Computed values

With DFT-PBEsol, we obtain for Mg2C3 in Pnnm (at 3 GPa) a strong-absorption onset (α = 10 μm⁻¹) of 2.953 eV, a reflectivity at 589 nm of 23.99 %, an index of refraction at 589 nm of 2.920, an extinction coefficient k at 589 nm of 0.000, an index of refraction at 193 nm of 1.767 and an extinction coefficient k at 193 nm of 0.780.
With r2SCAN+D3(BJ), we obtain for RuO4 (ruthenium tetroxide) in C2/c, monoclinic ([100] axis strained by +1.5%, remaining dimensions unchanged) a strong-absorption onset (α = 10 μm⁻¹) of 2.821 eV, a reflectivity at 589 nm of 22.82 %, an index of refraction at 589 nm of 2.829, an extinction coefficient k at 589 nm of 0.000, an index of refraction at 193 nm of 1.764 and an extinction coefficient k at 193 nm of 1.459.
With revTPSS, we obtain for AlScGa4Y2N8 in Amm2, orthorhombic (uniaxial strain ∥ [001]: -3%) a strong-absorption onset (α = 10 μm⁻¹) of 3.087 eV, a reflectivity at 589 nm of 24.18 %, an index of refraction at 589 nm of 2.931, an extinction coefficient k at 589 nm of 0.108, an index of refraction at 193 nm of 2.043 and an extinction coefficient k at 193 nm of 1.920.
With DFT-PBEsol, we obtain for InGaAl4Sb4P2 in Cm a strong-absorption onset (α = 10 μm⁻¹) of 1.948 eV, a reflectivity at 589 nm of 40.97 %, an index of refraction at 589 nm of 4.410, an extinction coefficient k at 589 nm of 0.782, an index of refraction at 193 nm of 0.863 and an extinction coefficient k at 193 nm of 2.279.
Calculations on Mg3OSe2 in Immm with DFT-r2SCAN yield a strong-absorption onset (α = 10 μm⁻¹) of 4.290 eV, a reflectivity at 589 nm of 17.52 %, an index of refraction at 589 nm of 2.440, an extinction coefficient k at 589 nm of 0.011, an index of refraction at 193 nm of 2.932 and an extinction coefficient k at 193 nm of 1.742.
Calculations on Si4Ge3Sn in Cmm2, orthorhombic with DFT-r2SCAN yield a strong-absorption onset (α = 10 μm⁻¹) of 1.948 eV, a reflectivity at 589 nm of 42.73 %, an index of refraction at 589 nm of 4.650, an index of refraction at 193 nm of 0.895 and an extinction coefficient k at 193 nm of 2.702.
With rev-vdW-DF2, we obtain for PtHfS3Te in P3m1, trigonal a strong-absorption onset (α = 10 μm⁻¹) of 1.187 eV, a reflectivity at 589 nm of 39.12 %, an index of refraction at 589 nm of 3.782, an extinction coefficient k at 589 nm of 1.408, an index of refraction at 193 nm of 1.898 and an extinction coefficient k at 193 nm of 1.946.
With HLE17, we obtain for CaPO3 in R-3, rhombohedral a strong-absorption onset (α = 10 μm⁻¹) of 2.913 eV, a reflectivity at 589 nm of 18.12 %, an index of refraction at 589 nm of 2.482, an extinction coefficient k at 589 nm of 0.000, an index of refraction at 193 nm of 2.037 and an extinction coefficient k at 193 nm of 0.511.
With DFT-PBEsol, we obtain for ZrLuNO2 in Imma, orthorhombic a strong-absorption onset (α = 10 μm⁻¹) of 2.617 eV, a reflectivity at 589 nm of 25.58 %, an index of refraction at 589 nm of 3.037, an extinction coefficient k at 589 nm of 0.158, an index of refraction at 193 nm of 2.344 and an extinction coefficient k at 193 nm of 1.236.
Calculations on GaAl2N3 in Imm2 with B3LYP yield a strong-absorption onset (α = 10 μm⁻¹) of 5.856 eV, a reflectivity at 589 nm of 11.95 %, an index of refraction at 589 nm of 2.057, an extinction coefficient k at 589 nm of 0.000, an index of refraction at 193 nm of 2.526 and an extinction coefficient k at 193 nm of 0.224. When GaAl2N3 (alloy, P63mc) is measured, the refractive index is 2.174 (film, in the basal plane, prism coupling at 632.8 nm).
Calculations on PbB2O4 (lead metaborate) in Cccm, orthorhombic with r2SCAN-L yield a strong-absorption onset (α = 10 μm⁻¹) of 3.370 eV, a reflectivity at 589 nm of 12.31 %, an index of refraction at 589 nm of 2.081, an extinction coefficient k at 589 nm of 0.000, an index of refraction at 193 nm of 2.361 and an extinction coefficient k at 193 nm of 1.030.
Calculations on YCuS2 in P-4m2, tetragonal with WC yield a strong-absorption onset (α = 10 μm⁻¹) of 2.229 eV, a reflectivity at 589 nm of 32.44 %, an index of refraction at 589 nm of 3.620, an extinction coefficient k at 589 nm of 0.296, an index of refraction at 193 nm of 1.962 and an extinction coefficient k at 193 nm of 1.845.